Simulation summary

SnPdSe₂ [#166]
functional: PBEsol+DMFT
computed band gap: 0.00 eV

GaW₂C [#160]
functional: rSCAN
computed band gap: 0.00 eV

SnCdGeO₄ [#26]
functional: r2SCAN
computed band gap: 0.86 eV

NaSe [#194]
functional: HSE06
computed band gap: 1.50 eV

LiBGeO4 [I-4]
functional: GW (G0W0 from HSE06)
computed band gap: 8.47 eV

B₄PAsSb₂ [#160]
functional: PBEsol
computed band gap: 0.43 eV

Zn₂Mg₃S₅ [#12]
functional: HSE06
computed band gap: 2.22 eV

AgSbS [#62]
functional: r2SCANh
computed band gap: 0.84 eV

BiCdMgLi₂Sb [#25]
functional: mTASK
computed band gap: 1.54 eV

AgNaCu2Se2 [P-3m1]
functional: r2SCAN
computed band gap: 0.00 eV

BiNb₂Cs₃O₉ [#164]
functional: B3PW91
computed band gap: 1.99 eV

AgPdNb₄ [#65]
functional: r2SCAN+SOC
computed band gap: 0.00 eV

Cd₇MgSSe₇ [#156], -1.5% biaxial strain in (0001), no Poisson relaxation
functional: PBEsol
computed band gap: 0.70 eV

Al₅Sb₃As₂ [#8], (001) in-plane biaxial strain of +1.5%
functional: HSEsol
computed band gap: 1.63 eV

TiSiC₂ [#156]
functional: HSE06
computed band gap: 1.74 eV

Zn₄HgSe₂Te₃ [#160], +1.2% [112̄0] uniaxial strain
functional: GW (G0W0 from r2SCAN)
computed band gap: 0.65 eV

WZ InP
functional: r2SCAN0
computed band gap: 2.33 eV
experiment: InP (P63mc): band gap 1.42 eV (nanostructure, 300 K, photoluminescence)

Cu2InGaO4 [C2/m]
functional: HSE06
computed band gap: 1.89 eV

TaBiBa₄O₈ [#65]
functional: evGW0@PBEsol
computed band gap: 2.93 eV

SnMnZn [#129]
functional: PBEsol+DMFT
remark: not the ground state
computed band gap: 0.00 eV

Y₂LuLaO₆ [#6], -0.5% [100] uniaxial strain
functional: DD-RSH-CAM
computed band gap: 6.65 eV

hcp Al [#194], +1.6% [0001] uniaxial strain
functional: HSE06
computed band gap: 0.00 eV
experiment: unstrained Al (Fm-3m): band gap 0 eV (a metal, no gap)

NiAgY [#74]
functional: HSE06
remark: doubtful: it relaxed to a cell whose proportions differ from the given one's by over 8%
computed band gap: 0.00 eV

CeLi₂CsCl₆ [#148]
functional: HSE06
computed band gap: 4.84 eV